Computed values

1. WTi₃C₄ [Pm3̄m, No. 221]: r²SCAN density 7.71 g/cm³, energy above competing phases 19 meV/atom, cohesive energy 7.34 eV/atom, states at Fermi level 0.30 per eV per atom
2. BiSCl [Pnma, No. 62]: DD-RSH-CAM with spin-orbit coupling theoretical band gap 2.1 eV [experimental value: band gap 1.89 eV (SbSI type)]
3. (111) silicon face of cubic SiC strained by +3% with two-thirds of its sites occupied by bromine and the rest by iodine: GGA-PBEsol (remark: counted from the hydrogen-terminated face) added surface stress -7.54 N/m
4. Ga₄PSb₃/GaInAs₂ heterostructure with a cation-first interface and +2.5% strain in GaInAs₂: HSE06 with PBE spin-orbit shift and PBE potential alignment (remark: positive if it keeps its carrier in the second material) valence band offset -0.305 eV, conduction band offset 0.288 eV
5. AlGaS₃ [P3̄m1, No. 164]: r²SCAN+D4 volume 20 Å³ per atom
6. HgCdO2 [R-3m]: r²SCAN+rVV10 formation energy -0.9 eV per atom
7. MgCa₂H₆ [I4/mmm, No. 139]: GGA-PBEsol volume 11 Å³ per atom
8. 0.5 µm of AlGa2InAs4, doped to 1e15 cm⁻³: diode avalanche simulation with ionisation coefficients from HSE06-matched PBE bands and PBE phonons breakdown voltage 19.8 V
9. pyrochlore Ca₂Sb₂O₇, ion: Cu, by: interstitial: the learned potential PET-MAD (on structures that it relaxed and DFT didn't) migration barrier for interstitial Cu, by a learned potential 2.42 eV, migration barrier for interstitial Cu in all three directions, by a learned potential 2.42 eV
10. YLiS₂(101̄7) slab [R3̄m, No. 166]: r²SCAN surface energy 0.5 J/m²
11. C₁₁H₉O₁₀ [P3̄, No. 147], gap: G0W0, wavelength: 589, thickness: 500: r²SCAN with independent particles and G0W0's gap, where absorption reaches 1 per μm (remark: 1.46 eV above the gap) photon energy at which absorption reaches 1 per μm 9.04 eV
12. ScCuS₂ [P3m1, No. 156]: r²SCAN+rVV10 volume 18 Å³ per atom [experimental value: volume 18.40 Å³/atom (diffraction)]